| formula | space group | experiment | functional | remark | result |
|---|---|---|---|---|---|
| 1T-molybdenum disulfide | P-3m1 | - | r2SCAN+rVV10 | - | unscreened plasma energy of the conduction electrons 3.44 eV; smallest principal Drude plasma energy ħω_p 2.01 eV; lowest bulk plasmon energy 7.96 eV; plasmonic quality factor −ε_1/ε_2 at 633 nm 0.07; solar absorptance α_s (opaque) 53 %; luminous transmittance of a 10 nm thick film 57 % |
| Al1 Au1 Hf4 N2 | P-6m2 | - | r2SCAN | - | N quadrupolar coupling magnitude 0.218 MHz; frequency of the uppermost N NQR line 0.164 MHz |
| SrHoInBr6 | P-31c | - | HSE06 | 4f levels left out | calculated band-gap energy 3.85 eV |
| Cu1 F6 Fr2 K1 | Fm-3m | - | r2SCAN | - | calculated band-gap energy 2.30 eV |
| TmFe2B2 | I4/mmm | - | r2SCAN | - | zz component of the Fe electric-field-gradient tensor in its principal axis system -1.49 ×10²¹ V/m²; η_Q(Fe) 0.00; zz component of the B electric-field-gradient tensor in its principal axis system 0.19 ×10²¹ V/m²; η_Q(B) 0.00; B quadrupolar coupling magnitude 0.186 MHz; frequency of the uppermost B NQR line 0.093 MHz |
| Cs2 O12 Pu3 Sr1 | R-3m | - | HSE06 | - | calculated smallest valence-to-conduction band separation at the same k-point 2.73 eV |
| Ta2 W3 | P4/mmm | - | r2SCAN | - | cell volume per atom 16.6 Å3/atom |
| Hf1 N1 Ta1 | P3m1 | - | r2SCAN | - | Ta quadrupolar coupling magnitude 752 MHz; frequency of the uppermost Ta NQR line 161 MHz; zz component of the N electric-field-gradient tensor in its principal axis system -0.43 ×10²¹ V/m²; η_Q(N) 0.00; N quadrupolar coupling magnitude 0.214 MHz; frequency of the uppermost N NQR line 0.161 MHz |
| CsNpNbO6 | Imma | - | r2SCAN+U | - | highest spin moment in any atom-centred sphere 1.05 Bohr magnetons; altermagnetic stabilisation energy, min E_other − min E_AM -1.4 meV per magnetic atom |
| S2 Sb2 Se1 | R-3m | S2 Sb2 Se1 (alloy, Pnma): band gap 1.42 eV (film, optical transmission) | GW (G₀W₀@r2SCAN) | - | calculated smallest valence-to-conduction band separation at the same k-point 0.81 eV; quasiparticle weight at the valence band maximum 0.75; QP weight at the CBM 0.78; calculated band-gap energy (incl. SOC) 0.70 eV; calculated SOC-corrected minimum direct gap 0.70 eV |
| Na3Np4O12 | C2/c | - | HSE06 | - | calculated smallest valence-to-conduction band separation at the same k-point 2.80 eV |
| Br6 Cd1 K1 Pu1 | P-31c | - | HSE06 | - | calculated smallest valence-to-conduction band separation at the same k-point 3.50 eV |
| AgGaO2 | I-42d | - | r2SCAN shifted to the HSE06 gap | - | RI (long-wavelength limit) 2.05; ε_∞ 4.20; index of refraction at 589 nm 2.25; Δn(λ → ∞) 0.032; birefringence Δn at 589 nm 0.295; photon energy at which the direct absorption coefficient reaches 1 μm⁻¹ 1.78 eV |
| ordered HfSe1.5S0.5 | P-3m1 | - | r2SCAN+rVV10 | - | calculated rate of change of the minimum vertical gap with the natural logarithm of volume 0.97 eV; bulk modulus 28.3 GPa |
| Sn2Te3 | Pnma | - | r2SCAN+rVV10 | - | B/G ratio 1.52; v_l 2.54 km s⁻¹; shear-wave speed c_s 1.50 km s⁻¹; mean acoustic wave velocity 1.66 km s⁻¹; Θ_D 154 K; theoretical minimum κ_L 0.30 W m⁻¹ K⁻¹ |
| Ca2 I1 O6 Rb1 | Pnnm | - | r2SCAN | - | electron effective mass 0.68 mₑ |